{"compound": "O6SbTiTl", "space_group": "P312, no. 149", "method": "r²SCAN", "compression modulus [GPa]": 153}
{"compound": "LaNbO4", "space_group": "I41/amd, no. 141", "experimental value": "LaNbO4 (C2/c): bulk modulus = 111 GPa (high-pressure study to 3.3 GPa)", "method": "r²SCAN", "compression modulus [GPa]": 115}
{"compound": "As3GeHf4S3SeSi8Ta4", "space_group": "Cm, no. 8", "method": "r²SCAN", "compression modulus [GPa]": 141}
{"compound": "B6Ir8Ni15", "space_group": "Fm-3m, no. 225", "method": "r²SCAN", "compression modulus [GPa]": 262}
{"compound": "PbCu2O4", "space_group": "P4/mnc", "method": "r2SCAN+U", "compression modulus [GPa]": 73}
{"compound": "Cd18N19Zr36", "space_group": "Amm2, no. 38", "method": "r²SCAN", "compression modulus [GPa]": 132}
{"compound": "BiOTi2", "space_group": "I4/mmm, no. 139", "method": "r²SCAN", "compression modulus [GPa]": 55}
{"compound": "CuGeMg", "space_group": "P4/nmm, no. 129", "method": "r²SCAN", "compression modulus [GPa]": 84}